Computed values

GaAlN2 in R3m, +2% biaxial strain in the (10-10) plane / HSE06 / computed energy gap: 3.54 eV
Zn4Hg2Se4TeS in Cm / HSE06 / computed energy gap: 0.70 eV
VPt₂S₆ in C2/m / HSE06+D3(BJ) / computed energy gap: 0.00 eV
ordered Ge₀.₁₂₅Si₀.₈₇₅ in Amm2 / HSE06 / computed energy gap: 1.06 eV
BaScGeF in P4/nmm / HSE06 / computed energy gap: 1.39 eV
TaCu in P6̄m2, in the unit cell of TaAl / HSE12s+SOC / computed energy gap: 0.00 eV
VRh3 in Pm-3m, +1.5% uniaxial strain along [111] / OFR2 / computed energy gap: 0.00 eV
SbTeCl in C2/m, in the unit cell of SbSeCl / HSE03 / computed energy gap: 0.24 eV
ScHfRuPt in F-43m, on the lattice of ScHfRuCo / LDA / computed energy gap: 0.00 eV
SrMgSe2 in R3m, on the lattice of CaMgSe2 / MS2 / computed energy gap: 2.41 eV
Ca₂SF₂ in P3̄m1 / evGW0@r2SCAN / computed energy gap: 5.94 eV
RbYS2 in P-3m1, on the lattice of RbScS2 / HSE06 / computed energy gap: 3.02 eV; vs observed: RbYS2 (R-3m): band gap 4.04 eV (doped, band edge in photoluminescence excitation)
IrPd₃Cu₄ in P4/mmm / HSE06 / computed energy gap: 0.00 eV
BaAu₃Ga in I4mm / HSE06 / computed energy gap: 0.00 eV
HfTi2GeO8 in Cmmm / TASK / computed energy gap: 2.74 eV
GaAl2BP4 in Pm / HSE06 / computed energy gap: 1.63 eV
Mg4NbBiN6 in Cm / HSE06 / computed energy gap: 2.56 eV
WNi₂ in Immm, (001) biaxial strain, ε_∥ = +2%, ε_⊥ = 0 / PBEsol / computed energy gap: 0.00 eV
1T-MnSe2 in P-3m1, +2.25% biaxial strain in the (0001) plane / HSE06 / computed energy gap: 0.00 eV
LaNiGa in P4/nmm / vdW-DF3-opt2 / computed energy gap: 0.00 eV
Zr₃S₄Te₂ in P3̄m1, at 3 GPa / r2SCAN+rVV10 / computed energy gap: 0.00 eV
HfMoPt₄ in Pmmm / HISS / computed energy gap: 0.00 eV
wurtzite MgTe in P63mc, at 3 GPa / HSE06 / computed energy gap: 3.66 eV; vs observed: MgTe (β, wurtzite, P63mc) at ambient pressure: band gap 3.49 eV (direct)
B-Ta₂O₅ / PBE0-1/3 / computed energy gap: 6.20 eV; vs observed: Ta2O5 (phase not stated): band gap 4.2 eV (300 K)
Y₆Pd₂LiAg₃ in I4mm / r2SCAN+SOC / computed energy gap: 0.00 eV
Sr2AlNbO6 in I4/m, +2.4% uniaxial strain along [110], other dimensions held / HSE06 / computed energy gap: 4.45 eV
Ga₂TaNbO₈ in P2 / HSE06 / computed energy gap: 4.90 eV
ZrSSe in P2₁/m, (100) plane strained biaxially by +1.5% / QSGW (remark: doubtful: the step to a band edge, which was taken from another method's bands, may not hold here) / computed energy gap: 1.84 eV; vs observed: unstrained ZrSSe (alloy, P-3m1): band gap 1.32 eV (optical absorption)
IrPS in P2₁3, uniaxial [001] strain of +1.2% / GW (G0W0 from HSE06) / computed energy gap: 2.50 eV
SrZn₂Pd₃ in P6/mmm / PBEsol / computed energy gap: 0.00 eV
Mg2STe in I-42d / HSE06 / computed energy gap: 3.35 eV
chalcopyrite CuInS₂, (001) plane strained biaxially by -3% / PBEsol / computed energy gap: 0.00 eV; vs observed: unstrained CuInS2 (chalcopyrite, I-42d): band gap 1.53 eV